DFT results

Q: What does DFT-r2SCAN give for a neutral missing Cu atom (v_Cu) in stannite-type Cu₂FeGeS₄ (32 atoms per supercell, pure elements as reference) (remark: not the ground state; doubtful: it includes the strain energy of another functional's geometry)?
A: The formation energy is 0.77 eV.

Task: estimate the DFT (LDA) result for RuCuAl₄ in R3̄m.
Answer: a-axis lattice constant 4.046 Å, cell length c 20.12 Å, density 4.758 g/cm3, average distance from each atom to its closest neighbor 2.480 Å and shortest interatomic distance 2.479 Å

Task: estimate the DFT-PBEsol result for the (11-20) surface of Mg2SSe in R-3m (3.8 Å film).
Answer: EA 3.47 eV

Q: What does DFT-r2SCAN give for fluorite-type PtGa₂?
A: The volume per atom is 17.4 Å3/atom.
In the lab, PtGa2 (Fm-3m) shows a volume of 17.21 Å³/atom (diffraction).